First-principles data

DFT (PBE) gives Ca substituting for Na in NaLaO2 in I41/amd (1 in 8) a lattice constant a of 4.832 Å, a lattice constant c of 11.65 Å, a mean distance from the doped site to its 4 nearest neighbours of 2.335 Å and a change in volume per atom of 1.618 %.
DFT (PBE) gives Mg3Cd3S3Te2Se in P31m a lattice constant a of 7.499 Å, a lattice constant c of 7.016 Å, a density of 4.084 g/cm³, a mean distance to the nearest neighbour of 2.557 Å and a shortest distance between two atoms of 2.458 Å.
r2SCAN meta-GGA predicts that a Pb_{In} center in Ag3In in C2/m, #12 (16.7% Pb) has a lattice constant a of 12.51 Å, a lattice constant b of 3.094 Å, a lattice constant c of 10.02 Å, a mean distance from the doped site to its 12 nearest neighbours of 3.119 Å and a change in volume per atom of 1.582 %.
DFT (PBE) predicts that a Zn_{Li} center in FLi in I4/mmm, #139 (under +0.5% of biaxial strain in the (001) plane, 1 in 16) has a lattice constant a of 2.885 Å, a lattice constant c of 4.240 Å, a mean distance from the doped site to its 6 nearest neighbours of 2.251 Å and a change in volume per atom of 4.609 %.
DFT (PBEsol) gives ordered Mg0.5Zn0.5O in P4/mmm, #123 (under -0.75% of biaxial strain in the (001) plane) a lattice constant a of 2.981 Å and a lattice constant c of 4.263 Å.
DFT (PBEsol) predicts that Cl2FeP2Ti2 in Cm, #8 (remark: doubtful) has a lattice constant a of 12.73 Å, a lattice constant b of 3.269 Å, a lattice constant c of 5.771 Å, a density of 3.968 g/cm³, a mean distance to the nearest neighbour of 2.273 Å and a β of the conventional cell of 97.76 °.
DFT (PBE) predicts that Sc substituting for Y in YPtSb in F-43m (1 in 8) has a lattice constant a of 6.591 Å, a mean distance from the doped site to its 4 nearest neighbours of 2.760 Å and a change in volume per atom of -1.196 %.
PBE+D3(BJ) predicts that a P_{S} center (site 1 of 4) in MoS2Se2W in P3m1, #156 (1 in 12) has a lattice constant a of 3.219 Å, a lattice constant c of 24.67 Å, a mean distance from the doped site to its 3 nearest neighbours of 2.403 Å and a change in volume per atom of -0.456 %.
DFT (PBEsol) gives an Ag_{Cd} center in CdPb3Te4 in R-3m, #166 (1 in 4) a lattice constant a of 4.463 Å, a lattice constant c of 43.63 Å, a mean distance from the doped site to its 6 nearest neighbours of 2.983 Å and a change in volume per atom of -1.004 %.
PBE+D3(BJ) predicts that In substituting for V (next to 3 Se and 3 Te) in V2S2SeTe in P3m1 (25% In) has a lattice constant a of 3.279 Å, a lattice constant c of 25.65 Å, a mean distance from the doped site to its 6 nearest neighbours of 2.986 Å and a change in volume per atom of 5.392 %.
PBE+D3(BJ) predicts that a Sc_{Ti} center in S4SnTi in P-3m1, #164 (1 in 4) has a lattice constant a of 3.570 Å, a lattice constant c of 11.11 Å, a mean distance from the doped site to its 6 nearest neighbours of 2.548 Å and a change in volume per atom of 0.035 %.
DFT (PBEsol) gives RhO2 in P42/mnm a lattice constant a of 4.465 Å and a lattice constant c of 3.079 Å. Measurements on RhO2 (P42/mnm) find a = 4.486, c = 3.088 Å (powder).
r2SCAN meta-GGA gives H6Na2O10SSe in P1, #1 a lattice constant a of 5.538 Å, a lattice constant b of 5.584 Å and a lattice constant c of 8.050 Å.
DFT (PBE) predicts that a C_{N} center (site 2 of 4) in GeN4Si2 in P21/m, #11 (6.25% C) has a lattice constant a of 7.858 Å, a lattice constant b of 3.013 Å, a lattice constant c of 7.882 Å, a mean distance from the doped site to its 3 nearest neighbours of 1.825 Å and a change in volume per atom of 1.295 %.
DFT (PBEsol) gives a Ga_{Ge} center in ordered Ge0.2Si0.8C in I-4, #82 (1 in 4) a lattice constant a of 6.980 Å, a lattice constant c of 4.413 Å and a change in volume per atom of 0.353 %.
DFT-LDA gives SeTe2Y2 in Amm2, #38 a lattice constant a of 9.569 Å, a lattice constant b of 4.508 Å, a lattice constant c of 7.800 Å, a density of 5.053 g/cm³, a mean distance to the nearest neighbour of 2.883 Å and a mean distance from Se to its 3 nearest neighbours of 2.601 Å.